Calculated properties

Compound, Symmetry, System, Functional, Remark, Result, expt.
Cr6InSi, Pm-3, -, DFT (PBEsol), -, lowest q = 0 optical phonon frequency ν_opt (minus sign if imaginary) 143.6 cm⁻¹, -
GaTaO4, P21212, -, GW (G0W0@r2SCAN), -, computed E_g 4.52 eV, "GaTaO4 (P2/c): band gap = 4.61 eV (powder, diffuse reflectance)"
SiC, "P-4m2, tetragonal", -, LAK, -, cell volume per atom 10.6 Å³/atom, SiC (R3m): volume = 10.36 Å³/atom (diffraction)
Cr2Pt3Cu, "P4/mmm, tetragonal", -, DFT (PBEsol), -, theoretical density 15.83 g/cm³; mean NN distance 2.607 angstrom; length of lattice vector a 2.667 angstrom; c-axis length 11.10 angstrom; average nearest-neighbor distance at the 12-coordinate Pt site 2.651 angstrom, -
K4NiPdTe4, "C2/m, monoclinic", -, DFT (LDA), doubtful: it includes the strain energy of another functional's geometry, E_f -0.72 eV per atom, -
YSc3In2N6, Amm2, -1.2% biaxial strain in the (001) plane, DFT (PBEsol), doubtful, conduction-band effective mass 0.36 m_e, -
Mg6MnO8, "Fm-3m, cubic", -, vdW-DF-C09, doubtful, harmonic mean of the directional hole effective masses 5.518 m_e, -
hcp Cd, P63/mmc, at 1.5 GPa, optB88-vdW, -, lowest q = 0 optical phonon frequency ν_opt (minus sign if imaginary) 48.78 cm⁻¹, -
Mg2Ta2O7, C2/m, -1.5% uniaxial strain along [100], PET-MAD-S 1.6 (machine-learned potential), -, strain energy 1.536 meV/atom; uniaxial stress (tension positive) -2.429 GPa, -
langasite-type Sr3Fe3Si2NbO14, -, 120° magnetic order, hybrid DFT (HSE06), -, computed E_g 4.26 eV, -
TiSn2PtSe8, "Cm, monoclinic", -, rev-vdW-DF2, -, computed E_g 0.00 eV, -
VW3Se5Te3, "P3m1, trigonal", -, rVV10, -, electronic density of states near the Fermi level (within about 0.4 eV) 0.554 states/eV per atom; spin polarisation near the Fermi level 8.26 %; max. atomic spin moment m_s 0.880 μB, -
BeCdHgSe3, "P3m1, trigonal", -, MVS, -, harmonic mean of the directional hole effective masses 0.382 m_e, -
Co2Pd2Pt3, "Imm2, orthorhombic", -, DFT (PBEsol), -, electronic density of states near the Fermi level (within about 0.2 eV) 1.088 states/eV per atom; spin polarisation near the Fermi level -38.37 %; max. atomic spin moment m_s 2.042 μB, -
RbKNaSb, "P-6m2, hexagonal", -, DFT (LDA), doubtful: it includes the strain energy of another functional's geometry, E_f -0.46 eV per atom, -
SrGa2, "P6/mmm, hexagonal", +1.5% uniaxial deformation along [1-100], MACE-MPA-0 (machine-learned potential), -, lowest q = 0 optical phonon frequency ν_opt (minus sign if imaginary) 84.83 cm⁻¹, -
wurtz-stannite MgCu2SiSe4, -, +0.5% uniaxial deformation along [010], CHGNet 0.3.0 (machine-learned potential), -, strain energy 0.031 meV/atom; uniaxial stress (tension positive) 0.101 GPa, -
Sb4Te3, "R-3m, rhombohedral", shear strain of +3.6% between the [11-20] and [0001] directions, DFT (PBEsol), -, strain energy 5.410 meV/atom; shear stress τ 1.559 GPa, -
half-Heusler HfNiSn, F-43m, -, DFT (r2SCAN), -, compression modulus 139 GPa, -
tetragonal zircon BiVO4, -, -, DFT (PBEsol), -, cell volume per atom 14.2 Å³/atom, volume = 14.63 Å³/atom (diffraction)
Si2CO6, "C2, monoclinic", +1% (001) biaxial strain, r2SCAN+D3(BJ), -, strain energy 0.797 meV/atom; average in-plane stress (tensile positive) 1.708 GPa, -
NbW4Si3C8, "P3m1, trigonal", -, PET-MAD-S 1.6 (machine-learned potential), -, lowest q = 0 optical phonon frequency ν_opt (minus sign if imaginary) 35.02 cm⁻¹, -
CrMoAs2, Pmc21, at 8 GPa, HSE12s, -, computed E_g 0.00 eV, -
ScHTeSe, "Cmc2_1, orthorhombic", -, r2SCAN+rVV10, doubtful, harmonic mean of the directional hole effective masses 0.329 m_e, -
Fe2WCSn, P4/mmm, +2% biaxial strain in the (001) plane, DFT (LDA), -, cell volume per atom 12.6 Å³/atom, -
VNi5, "Cmmm, orthorhombic", -, DFT (PBEsol), -, E_f -0.18 eV per atom, -
Ni3AgSb2Bi, Cm, -0.75% uniaxial strain along [001], DFT (PBEsol), -, electronic density of states near the Fermi level (within about 0.2 eV) 0.446 states/eV per atom; strain energy 0.320 meV/atom; uniaxial stress (tension positive) -0.855 GPa, -
SrTaBiO6, "P312, trigonal", -, DFT (PBEsol), without LO-TO splitting, ω_max(Γ) 696 cm⁻¹, -
InRhF6, R-3, -, PET-MAD-S 1.6 (machine-learned potential), -, E_f -2.30 eV per atom, -
W2Ru7Pt, "P3m1, trigonal", -, PBEsol+SOC, -, electronic density of states near the Fermi level (within about 0.2 eV) 0.863 states/eV per atom, -
Hf2ReRh, "P4/mmm, tetragonal", -, r2SCAN-L, -, electronic density of states near the Fermi level (within about 0.2 eV) 0.319 states/eV per atom, -
Ni6CoSi7, "P4/mmm, tetragonal", -1.5% (100) biaxial strain, hybrid DFT (HSE06), doubtful, strain energy 0.768 meV/atom, -